At the HSE06+D3 level, Bi2S2Se (space group R-3m) shows a calculated energy band gap of 1.5 eV.
According to PBE0, ordered Sn0.25Si0.75 (space group P2/m) has a calculated energy band gap of 1.2 eV.
At the BLYP level, ordered LiMg0.5Zn0.5As (space group P-4m2) shows a calculated energy band gap of 0.8 eV.
At the r²SCAN level, magnesium boron nitride (Mg3BN3) (space group P4/mmm) shows a calculated energy band gap of 0.7 eV.
According to HSE, BaMgCuAs2 (space group I-4m2) (remark: doubtful: it relaxed to a cell whose proportions differ from the given one's by over 8%) has a calculated energy band gap of 0.0 eV.
At the HSE level, LiRu2Si (space group Fm-3m) (on the lattice of LiCo2Si) shows a calculated energy band gap of 0.0 eV.
According to HSE, cadmium orthosilicate (Cd2SiO4) (space group I-42d) has a calculated energy band gap of 3.3 eV.
According to r²SCAN+rVV10, Ti6SeO5 (space group P-62m) (+2% biaxial strain in the (10-10) plane) has a calculated energy band gap of 0.0 eV.
At the GGA-PBEsol level, CaMg2Bi2 (space group P-3m1) (-1.5% biaxial strain in the (0001) plane) shows a calculated energy band gap of 0.7 eV.
According to HSE, Pb2SnCl6 (space group R-3m) (on the lattice of Pb2SnBr6) (remark: doubtful: a control may not isolate what it is meant to, or may not be quite as described) has a calculated energy band gap of 3.1 eV.
At the PBEsol0 level, ordered Mg0.75Zn0.25O (space group P3m1) shows a calculated energy band gap of 4.5 eV.
According to GGA-PBEsol, Zr3SiSe (space group Cmcm) (+1.6% biaxial strain in the (001) plane) has a calculated energy band gap of 0.0 eV.
According to HSE, LuIn3C6N12 (space group R3) has a calculated energy band gap of 3.7 eV.
At the HSE level, ordered CuGa0.5Al0.5Se2 (space group I-4) shows a calculated energy band gap of 1.8 eV. As measured, CuGa0.5Al0.5Se2 (alloy) has a band gap of 2.21 eV (single crystal, 10 K, from A exciton series, wavelength-modulated reflectivity).
According to GW (G0W0 from PBE), GeSi3 (space group P-4m2) (at 1.5 GPa) has a calculated energy band gap of 0.8 eV.
According to vdW-DF3-opt1, Mg2CdO3 (space group P-3m1) has a calculated energy band gap of 2.1 eV.
At the HSEsol level, BaSr4Ca (space group P4/mmm) shows a calculated energy band gap of 0.0 eV.
At the mBJ level, Ba2LaTaO6 (space group R-3) shows a calculated energy band gap of 4.9 eV.
According to HISS, CaNiCN (space group P4/nmm) has a calculated energy band gap of 0.0 eV.
According to LDA, yttrium sulfide (Y2S3) (space group C2/m) has a calculated energy band gap of 1.5 eV. As measured, Y2S3 (monoclinic, P21/m) has a band gap of 2.58 eV.
At the HSE06+D3(BJ) level, HfZr2Se3Te3 (space group P31m) (remark: doubtful) shows a calculated energy band gap of 0.2 eV.
At the SG4 level, rock-salt PbTe (space group Fm-3m) (+3.6% uniaxial strain along [111]) shows a calculated energy band gap of 0.3 eV. Experimentally, unstrained PbTe (rock salt, Fm-3m) has a band gap of 0.19 eV (4 K, earlier experiment).
At the HSE level, AlB (space group R-3m) shows a calculated energy band gap of 0.0 eV.
At the HSE level, Zn6S2SeTe3 (space group P3m1) shows a calculated energy band gap of 1.3 eV.